Calculated properties

According to PET-OMat-S (machine-learned potential), the monoclinic TiTa₂Ge₃Si₃(001) surface [C2, #5] (slab thickness = 13.3 Å) has a surface energy σ of 1.74 J m-2. At the r2SCAN meta-GGA level, tetragonal Ca₄MgAg₃ [P4/mmm, #123] shows a DOS within ~0.4 eV of E_F of 0.703 states/eV per atom. According to DFT (PBEsol), monoclinic Sc₄GeAs₂Se [P2/m, #10] has a DOS within ~0.4 eV of E_F of 0.237 states/eV per atom, a polycrystalline shear modulus in the Voigt-Reuss-Hill approximation of 50.82 GPa, an E_VRH of 128.0 GPa and a ν_VRH of 0.260. According to DFT (PBEsol), a neutral Ti vacancy in tetragonal Ti₂Rh₉Zn [P4/mmm, #123] (48-atom supercell, referenced to the pure elements) has an E_form of 4.97 eV. According to r2SCAN meta-GGA, the (001) surface of CdHfF6 [Fm-3m] (4.2 Å film) has an electron affinity of 4.49 eV. At the AM05 level, a neutral Y vacancy (7-fold site) in monoclinic Y₂CuSe [P2₁/m, #11] (32-atom supercell, referenced to the pure elements) (remark: doubtful: it includes the strain energy of another functional's geometry) shows an E_form of 3.37 eV. According to SevenNet-0 (machine-learned potential), tetragonal Sr₄CaBi₂O₂ [P4/mmm, #123] has a mean atomic volume of 28.8 Å³ per atom. At the HSE06 hybrid DFT level, the (110) surface of Y5RhPd4 [P4/mmm] (7.3 Å film) shows an electron work function of 3.33 eV. According to PET-OMat-S (machine-learned potential), the (010) surface of LaCrSe3 [Pnma] (3.9 Å film) has a surface energy σ of 0.39 J m-2. According to r2SCAN-L, a neutral W vacancy (site 1 of 2) in W2Ir5Pt [Amm2] (32-atom cell, from the pure elements) (remark: doubtful: it includes the strain energy of another functional's geometry) has an E_form of 1.26 eV. At the HISS+SOC level, the (010) surface of Sr2YTaO6 [P21/c] (8.8 Å film) shows an E_vac − E_VBM of 7.06 eV. According to r2SCAN+rVV10, neutral Se on the S site (site 3 of 3) in trigonal Hf₅S₃Se₅Te₂ [P3m1, #156] (45-atom supercell, referenced to the pure elements) has an E_form of 0.45 eV. According to r2SCAN meta-GGA, Ni incorporated on the Cu sublattice in tetragonal V₃Cu₂ [I4/mmm, #139] (1/10 substitution) has an a of 3.005 Å, a c-axis lattice parameter of 13.83 Å, an average nearest-neighbor distance at the 14-coordinate dopant site of 2.682 Å and a relative change in volume per atom of -0.415 %. According to r2SCAN+SOC, a neutral vanadium vacancy in cubic VRu₂Zn [Fm3̄m, #225] (32 atoms/cell) has a DOS within ~0.4 eV of E_F of 0.839 states/eV per atom. According to HSE06 hybrid DFT, the hexagonal Zr₂MoB₆(101̄0) surface [P6/mmm, #191] (slab thickness = 18.6 Å) has a calculated energy band gap of 0.00 eV. At the r2SCAN+SOC level, cubic Hf₂Ru₆C [Fm3̄m, #225] shows a DOS within ~0.2 eV of E_F of 0.879 states/eV per atom. According to rVV10, Bi incorporated on the Se sublattice in trigonal Zr₃Se₂Te₄ [P3̄m1, #164] (1/8 substitution) has a DOS within ~0.4 eV of E_F of 0.342 states/eV per atom. At the MACE-MPA-0+D3(BJ) (machine-learned potential) level, monoclinic Mg₂Sn₂GeO₈ [C2, #5] shows an E_form of -2.18 eV/atom. According to r2SCAN meta-GGA, a free-standing 2D crystal of U₄O₈Br₃Cl has a maximum atom-resolved spin moment of 0.857 Bohr magnetons and an enthalpy of mixing from the two-dimensional end members UO₂Br and UO₂Cl of the same structure type of -2.361 meV per atom. At the DFT (PBEsol) level, Si substituting for P (site 2 of 3) in Cu4P3Se4 [P-1] (1 in 12) shows a calculated widest DOS gap near the Fermi level E_F of 0.765 eV and a calculated energy separation between the highest filled and lowest empty states of 0.000 eV. According to PBEsol+DMFT, Ti incorporated on the Sn sublattice in monoclinic Sc₃SnO [C2/m, #12] (1/6 substitution) has a largest long-lived d-shell local moment in the paramagnetic state of 0.441 Bohr magnetons and a largest instantaneous d-shell magnetic moment of 1.705 Bohr magnetons. At the r2SCAN+SOC level, the (010) surface of LaPdCuSn2 [P21/m] (13.4 Å film) shows an electron work function of 4.07 eV. According to r2SCAN+D4, the orthorhombic MgZnO₂(100) surface [Pmma, #51] (slab thickness = 14.8 Å) has an electron affinity of 2.27 eV. At the TM level, a neutral As vacancy (site 4 of 4) in rhombohedral In₅AlAs₆ [R3, #146] (48-atom supercell, referenced to the pure elements) (remark: doubtful: it includes the strain energy of another functional's geometry) shows an E_form of 2.59 eV. According to rev-vdW-DF2, neutral interstitial In in tetragonal Ag₉In₂Bi [P4/mmm, #123] (24 atoms/cell) has a DOS within ~0.4 eV of E_F of 0.276 states/eV per atom. According to MS1, a neutral Nb vacancy (16-fold site) in hexagonal NbCo [P6₃/mmc, #194] (36-atom supercell, Nb-rich conditions) (remark: doubtful: it includes the strain energy of another functional's geometry) has an E_form of 2.89 eV. At the HSE06 hybrid DFT level, the (11-20) surface of In4AlP4Sb [Cm] (8.4 Å film) shows an electron affinity of 3.69 eV. At the HSE06 hybrid DFT level, orthorhombic LaYTe₂O₂ [Aea2, #41] shows a DOS within ~0.4 eV of E_F of 0.130 states/eV per atom. According to r2SCAN+rVV10, a neutral Cs vacancy (6-fold site) in monoclinic Cs₄Fe₂O₅ [C2/c, #15] (44-atom supercell, referenced to the pure elements) (remark: not the ground state; doubtful: it includes the strain energy of another functional's geometry) has an E_form of 2.58 eV. In experiments on HfN (Fm-3m), the volume is 11.53 Å³/atom (diffraction). At the DFT-LDA level, rock-salt HfN [Fm-3m] shows a mean atomic volume of 11.2 Å³ per atom. According to r2SCAN+D3(BJ), a neutral S vacancy (site 1 of 8) in monoclinic Hf₂ZrNbS₈ [Pm, #6] (24 atoms/cell) has a DOS within ~0.4 eV of E_F of 0.358 states/eV per atom. At the AM05 level, Cd incorporated on the Pd sublattice (next to 7 Au, 3 Cu and 2 Pd) in monoclinic Pd₂Au₂Cu [C2/m, #12] (Cd doping level: 8.33%) (remark: doubtful: the average over energy may be far from the value at the Fermi level itself, and can even change the other way) shows a DOS within ~0.4 eV of E_F of 0.447 states/eV per atom.